DFT results

[AM05] NNb (I4_1md): volume = 10.7 Å³/atom; vs experiment: NNb (Fm-3m): volume = 10.57 Å³/atom (diffraction)
[PBE+D3(BJ)] beta-CdH2O2, biaxially strained by -2.4% in the (0001) plane: volume = 9.8 Å³/atom; vs experiment: unstrained CdH2O2 (Cm): volume = 9.85 Å³/atom (diffraction)
[PET-OMAD-S (machine-learned potential)] Al2B6Ta (R-3m): volume = 8.7 Å³/atom
[DFT (r2SCAN)] IrPtW2 (Pmm2): volume = 15.0 Å³/atom
[DFT (r2SCAN)] InAlN2 (P3m1): volume = 12.9 Å³/atom
[PET-OMAD-S (machine-learned potential)] alpha-ThSi2-type LaSi2: volume = 20.9 Å³/atom
[DFT (r2SCAN)] ClO3Rb (R3m): volume = 17.1 Å³/atom; vs experiment: volume = 17.51 Å³/atom (diffraction)
[DFT (r2SCAN)] alpha-Al: volume = 16.0 Å³/atom; vs experiment: volume = 16.41 Å³/atom (diffraction)
[DFT-PBEsol] O3PbTi (P4mm): volume = 12.5 Å³/atom; vs experiment: volume = 12.63 Å³/atom (diffraction)
[DFT-PBE] STi (P-6m2): volume = 14.9 Å³/atom; vs experiment: STi (R-3m): volume = 14.86 Å³/atom (diffraction)
[DFT-PBEsol] Hf4CN3 (Pm-3m): volume = 11.6 Å³/atom
[MACE-MPA-0 (machine-learned potential)] AlBP2 (R3m): volume = 16.1 Å³/atom